DFT results

- Ga2Cu3NiHf2 [P3m1], (11-20) slab, 8.2 Å film: HSE06 (remark: doubtful: it includes the strain energy of another functional's geometry) surface energy per unit area 1.97 J m⁻²
- MoNb [P4/nmm], (100) slab, 9.0 Å film: HSEsol (remark: doubtful) density of states N(E) averaged over approximately EF ± 0.2 eV 0.719 states/eV per atom
- HfTlS2Cl [P21/m], (100) slab, 16.0 Å film: MS1 ionization energy 5.88 eV
- Cu2HgSnS4 [Pmn21], As substituting for S (site 3 of 3), 12.5% As: r2SCAN computed energy separation between the highest filled and lowest empty states 0.000 eV
- gold(II) sulfate (AuSO4) [I-4]: MACE-MPA-0 (machine-learned potential) volume per atom 14.8 Å^3/atom [expt.: AuSO4 (Pbca): volume 14.71 Å³/atom (diffraction)]
- Al2Ni2Co, (001) thin film, about 7 Å thick (on the ordered crystal's own axes), with Pt for the outermost Ni: PBEsol density of states N(E) averaged over approximately EF ± 0.2 eV 0.388 states/eV per atom
- ZnCsAs [C2/m]: PET-OMat-S (machine-learned potential) bulk modulus B 16 GPa
- RhAuO2 [P63/mmc], Au_Rh^×, 32-atom cell: r2SCAN avg. 1NN radial relaxation around the defect (+ outward, − inward) 0.128 Å, maximum host-atom displacement 0.129 Å
- RuTa4 [I4/m], (110) slab, 5.1 Å film: rev-vdW-DF2 (remark: doubtful: it includes the strain energy of another functional's geometry) surface energy per unit area 3.43 J m⁻²
- Pt2SnSTe5 [Cm]: r²SCAN+SOC computed energy gap 0.00 eV
- PbCu6Pt2Sr4As7 [Cm], middle pair: r2SCAN (remark: doubtful: the cells may differ in a second way, such as a distortion that only some of them made, so their differences needn't come from the stated change) E(pair) − E(isolated defects) -0.254 eV
- Ti5C4O [R-3m], Cl substituting for C (site 1 of 2), 1 in 16: r2SCAN ΔE_sub 1.35 eV
- Mg4Ga2N [I41/amd]: PBEsol C33 118.5 GPa, C44 64.42 GPa, Poisson's ratio νH in the Hill approximation 0.181, isotropic aggregate VP 6.278 km s⁻¹, transverse acoustic velocity vT in polycrystalline form 3.917 km s⁻¹, Debye characteristic temperature from elastic data 508.5 K
- Al2GaP2Sb [I-4m2], (100) slab, 10.0 Å film: PBEsol E_vac − E_CBM 4.58 eV
- FeIrCaGe2 [I-4m2], (100) slab, 6.1 Å film: HSE06 magnetic moment per atom 0.54 μB per atom
- Ag3PdBa4 [Pmm2]: HSE06 density of states N(E) averaged over approximately EF ± 0.4 eV 0.595 states/eV per atom